crystal; space group; system; measured; theory; remark; result
Sc3FeO; Pm-3m, cubic; -; -; LDA; -; net moment 0.23 μB/atom
Li4MgZn3As4; P-43m, cubic; -; -; HSE06; -; calculated band gap 1.77 eV
InBiO4; Cmmm; -; -; PBEsol; -; bulk modulus 148 GPa
LiH3O2; C2/m; -; volume 7.59 Å³/atom (diffraction); r²SCAN+D3(BJ); -; volume 7.3 Å³/atom
BaCuInSn; R3m; -; -; PBEsol; -; phonon-limited resistivity at 300 K 39.8 μΩ cm
rocksalt indium arsenide; -; under uniaxial strain of -3% in the [110] direction; -; PBEsol; -; "density of states within about 0.2 eV of the Fermi level 0.543 states/eV per atom; mean Fermi velocity 8.446 10⁵ m/s; uniaxial stress, positive in tension -2.303 GPa"
normal spinel magnesium aluminate; -; under uniaxial strain of -4.5% in the [111] direction; unstrained MgAl2O4 (cubic spinel, Fd-3m): highest zone-centre phonon 768 cm⁻¹ (single crystal, confocal Raman); r2SCAN; without LO-TO splitting; top optical phonon 803 cm-1
HgPbS; P3m1; -; -; PBEsol; -; volume 26.7 Å³/atom
MoNi5; Cmmm; -; -; MACE-MPA-0 (machine-learned potential); -; volume 11.6 Å³/atom
Cd2SnGeN4; I-4, tetragonal; -; -; B3LYP; -; volume 14.7 Å³/atom
Zr4AlN3; Pm-3m; -; -; PBEsol; -; volume 13.8 Å³/atom
La4SeO3; Pm-3m, cubic; -; -; HSE06; -; density of states within about 0.4 eV of the Fermi level 0.395 states/eV per atom
Fe2Co2Ni3Pt; Fmmm, orthorhombic; -; -; r2SCAN; -; "energy of mixing from FeCoNi2 and FeCoPt2 in the P4/mmm structure 8.304 meV/atom; Poisson's ratio (Hill average) 0.304; longitudinal speed of sound in a polycrystal 5.598 km/s; transverse speed of sound in a polycrystal 2.971 km/s; elastic Debye temperature 436.0 K"
Ca2ZnO3; Pnma, orthorhombic; -; -; MACE-MPA-0+D3(BJ) (machine-learned potential); -; "shear modulus (Hill average) 59.22 GPa; Young's modulus (Hill average) 150.7 GPa; Poisson's ratio (Hill average) 0.273; longitudinal speed of sound in a polycrystal 6.693 km/s; transverse speed of sound in a polycrystal 3.743 km/s; elastic Debye temperature 532.1 K"
In7As2Sb5; R3m, rhombohedral; ε = +1.5% along [11-20], all other strain components zero; -; revPBE0; -; "calculated smallest direct gap 0.355 eV; energy relative to the unstrained cell 2.021 meV/atom; uniaxial stress, positive in tension 1.234 GPa"
NaAuBaTeSe; P2, monoclinic; under uniaxial strain of -1.6% in the [010] direction; -; M05-2X; -; calculated smallest direct gap 5.436 eV